{"compound": "rhombohedral MoS₂", "method": "GFN1-xTB (tight binding)", "remark": "doubtful: it relaxed to a cell whose proportions differ from the given one's by over 8%; without LO-TO splitting", "highest zone-center phonon [cm⁻¹]": 403, "measured": "MoS2 (P63/mmc): highest zone-centre phonon = 470 cm⁻¹ (300 K, infrared reflectivity)"}
{"compound": "ordered Mg₀.₁₂₅Zn₀.₈₇₅O", "space_group": "P3m1, No. 156", "system": "+1.5% equibiaxial strain in (0001)", "method": "r²SCAN+D3(BJ)", "calculated smallest direct gap [eV]": 1.551}
{"compound": "YSO", "space_group": "Cmce, No. 64", "system": "cell parameters taken from LaSO", "method": "GGA-PBEsol", "calculated smallest direct gap [eV]": 1.711}
{"compound": "Fe₃Co₄Ge", "space_group": "P4/mmm, No. 123", "method": "HLE17", "density of states within about 0.2 eV of the Fermi level [states/eV per atom]": 0.489, "spin polarisation near the Fermi level [%]": -44.66, "largest spin moment on one atom [μB]": 3.000}
{"compound": "La₂Al₂Se", "space_group": "C2/m, No. 12", "method": "WC", "density of states within about 0.4 eV of the Fermi level [states/eV per atom]": 0.454}
{"compound": "Ga₂SSe₂", "space_group": "Cm, No. 8", "method": "GGA-PBEsol", "hole mass (harmonic mean over directions) [m_e]": 0.757, "shear modulus (Hill average) [GPa]": 21.16, "Young's modulus (Hill average) [GPa]": 52.28, "Poisson's ratio (Hill average)": 0.236, "longitudinal speed of sound in a polycrystal [km/s]": 3.610}
{"compound": "Cs2AgBiCl6 double perovskite", "space_group": "Fm-3m", "system": "-1.6% biaxial strain in the (001) plane", "method": "r²SCAN", "volume [Å³ per atom]": 31.0, "measured": "unstrained Cs2AgBiCl6 (Fm-3m): volume = 31.43 Å³/atom (293 K, diffraction)"}
{"compound": "pyrite-type SiO₂", "system": "6 GPa", "method": "HSE", "calculated smallest direct gap [eV]": 6.929, "measured": "SiO2 (P42/mnm) at ambient pressure: optical gap = 8.75 eV (single crystal, 290 K, optical absorption threshold)"}
{"compound": "Pt₂Al", "space_group": "Cmc2₁, No. 36", "system": "cell parameters taken from Ni₂Al", "method": "r²SCAN", "density of states within about 0.2 eV of the Fermi level [states/eV per atom]": 0.370}
{"compound": "BaPt₃Si₂", "space_group": "P6/mmm, No. 191", "system": "cell parameters taken from BaPt₃Ge₂", "method": "GGA-PBEsol", "Drude plasma energy (mean over directions) [eV]": 5.419, "Drude plasma energy (in the basal plane) [eV]": 4.141, "Drude plasma energy (along c) [eV]": 7.334, "resistivity times mean free path, ρλ (mean over directions) [10⁻¹⁶ Ω m²]": 11.04, "resistivity times mean free path, ρλ (in the basal plane) [10⁻¹⁶ Ω m²]": 14.39, "resistivity times mean free path, ρλ (along c) [10⁻¹⁶ Ω m²]": 7.539}
{"compound": "Zr₂Ru", "space_group": "P3̄m1, No. 164", "method": "r²SCAN", "lowest optical phonon at the zone centre (negative if imaginary) [cm⁻¹]": 98.58}
{"compound": "MnCo₂Pb", "space_group": "Fm3̄m, No. 225", "method": "HSEsol", "density of states within about 0.2 eV of the Fermi level [states/eV per atom]": 0.591, "spin polarisation near the Fermi level [%]": -64.49, "largest spin moment on one atom [μB]": 4.114}
{"compound": "Mn₄Pd₄Ge", "space_group": "I4/mmm, No. 139", "method": "PET-OMat-S (machine-learned potential)", "remark": "not the ground state; without LO-TO splitting", "highest zone-center phonon [cm⁻¹]": 242}
{"compound": "I₂BrF", "space_group": "C2/m, No. 12", "method": "HSE06+D3(BJ)", "bulk modulus [GPa]": 10}
{"compound": "ordered Hg₀.₂₅Zn₀.₇₅Te₀.₂₅Se₀.₇₅", "space_group": "Pm, No. 6", "method": "r²SCAN", "lowest optical phonon at the zone centre (negative if imaginary) [cm⁻¹]": 27.91}
{"compound": "ZrTiSb", "space_group": "P4/nmm, No. 129", "method": "GGA-PBEsol", "volume [Å³ per atom]": 19.9}
{"compound": "TiZrPtSe₆", "space_group": "P312, No. 149", "method": "vdW-DF2", "formation energy [eV per atom]": -0.89}
{"compound": "ordered In₀.₂₅Al₀.₇₅P₀.₅Sb₀.₅", "space_group": "Cm, No. 8", "system": "+2% (001) biaxial strain, out-of-plane dimension fixed", "method": "LDA", "energy relative to the unstrained cell [meV/atom]": 9.258, "mean in-plane stress, positive in tension [GPa]": 2.849}
{"compound": "GaAl₂PAs₂", "space_group": "Imm2, No. 44", "method": "r²SCAN", "bulk modulus [GPa]": 80}
{"compound": "CdS", "space_group": "P4₂/mnm, No. 136", "method": "GGA-PBEsol", "remark": "doubtful", "mean electronic relative permittivity": 5.934, "long-wavelength refractive index (mean over directions)": 2.436, "measured": "CdS (hexagonal, P63mc): electronic permittivity = 5.3 (298 K); CdS (phase not stated): refractive index = 2.51 (at 589 nm, hexagonal form)"}
{"compound": "PdPtTe₁₀", "space_group": "P1̄, No. 2", "method": "r²SCAN+SOC", "remark": "doubtful: it includes the strain energy of another functional's geometry", "formation energy [eV per atom]": -0.12}
{"compound": "Ca3CuAl3Si2", "space_group": "P-62m", "method": "GGA-PBEsol", "formation energy [eV per atom]": -0.44}
{"compound": "HfSi₂GeSe₈", "space_group": "Cmm2, No. 35", "method": "MACE-MPA-0 (machine-learned potential)", "remark": "without LO-TO splitting", "highest zone-center phonon [cm⁻¹]": 261}
{"compound": "BiSbIn2O6", "space_group": "Pmn21", "system": "+2% uniaxial strain along [001]", "method": "r²SCAN", "longest distance from Bi to its first shell of neighbours [Å]": 2.220, "mean transverse strain [%]": -0.621}